Simulation summary

formula; symmetry; case; functional; remark; result; measured
monoclinic At4MgSn; C2/m; -; HSE06+D3; -; calculated lowest direct bandgap 2.289 eV; -
CsNaS2Zn; -; (001)-oriented film, thickness t ≈ 8 Å (ordered-cell indices); HSEsol; -; calculated lowest direct bandgap 3.035 eV; -
HfFe4Ge6; I-42m; -; r2SCAN; -; calculated lowest direct bandgap 0.469 eV; -
orthorhombic ordered Sc0.5In0.5N; Pmma; (010)-oriented surface, 8.1-Å-thick slab; HSE06; -; calculated lowest direct bandgap 0.749 eV; -
tetragonal CMgN2; I-42d; -; HSE06; -; calculated lowest direct bandgap 5.678 eV; -
rhombohedral SSeSnZn; R3m; 2D slab, 2L; HSE06@PBE; -; calculated lowest direct bandgap 2.115 eV; -
UO3; P212121; (100) surface, 13.0 Å film; HSE06; -; calculated lowest direct bandgap 3.699 eV; bulk UO3 (P21): band gap = 2.17 eV (experimental value quoted from Idriss)
monoclinic ordered Sn0.5Ge0.5Se2; C2/c; -; HSE06+D3; -; calculated lowest direct bandgap 1.010 eV; -
Sr2HfTe4; Pbam; (010) surface, 13.1 Å film; PBEsol; -; calculated lowest direct bandgap 0.662 eV; -
monoclinic SSeW; Pm; 2D slab, 2L; HISS; -; "calculated lowest direct bandgap 2.137 eV; hole effective mass (harmonic mean over directions) 0.952 m_0"; SSeW (alloy, P63/mmc): optical gap = 1.77 eV (1 layer, micro-photoluminescence peak)
orthorhombic BrN3Pb; Pnma; (010)-oriented surface, 8.4-Å-thick slab; r2SCAN; -; calculated lowest direct bandgap 3.240 eV; -
hexagonal CdO; P63/m; -; vdW-DF2; doubtful: the gap is so narrow that the bands may be crossed or inverted; calculated lowest direct bandgap 0.051 eV; CdO (Fm-3m): smallest direct gap = 2.3 eV (approximate)